DFT results

Calculations on hexagonal TiNb4C2N3 (P-6m2, hexagonal) with MACE-MPA-0 (machine-learned potential) (remark: without LO-TO splitting) yield a maximum zone-center phonon frequency (no LO-TO splitting) of 581 cm-1.
With PET-OMat-S (machine-learned potential), we obtain for CoAl3 (P-6m2) (remark: without LO-TO splitting) a maximum zone-center phonon frequency (no LO-TO splitting) of 352 cm-1.
With LDA, we obtain for orthorhombic AlGa2As3 (Imm2, orthorhombic) (remark: without LO-TO splitting) a maximum zone-center phonon frequency (no LO-TO splitting) of 364 cm-1.
Calculations on hexagonal In2Cd2O5 (P63/mmc, hexagonal) with MACE-MPA-0 (machine-learned potential) (remark: without LO-TO splitting) yield a maximum zone-center phonon frequency (no LO-TO splitting) of 546 cm-1.
With AM05, we obtain for zinc blende magnesium selenide (F-43m, cubic) (remark: without LO-TO splitting) a maximum zone-center phonon frequency (no LO-TO splitting) of 272 cm-1.
With PET-OMat-S (machine-learned potential), we obtain for rhombohedral Pb2SeTe (R-3m, rhombohedral) (biaxially strained by +1% in the (0001) plane, cell otherwise fixed) (remark: without LO-TO splitting) a maximum zone-center phonon frequency (no LO-TO splitting) of 114 cm-1.
With PET-MAD-S 1.6 (machine-learned potential), we obtain for 2H-CuGaO2 (P63/mmc) (remark: without LO-TO splitting) a maximum zone-center phonon frequency (no LO-TO splitting) of 757 cm-1. In the lab, CuGaO2 (rhombohedral delafossite, R-3m) shows a highest zone-centre phonon of 729 cm⁻¹ (Raman spectroscopy).
Calculations on SrZrN2 (R-3m) with PET-MAD-S 1.6 (machine-learned potential) (remark: without LO-TO splitting) yield a maximum zone-center phonon frequency (no LO-TO splitting) of 601 cm-1.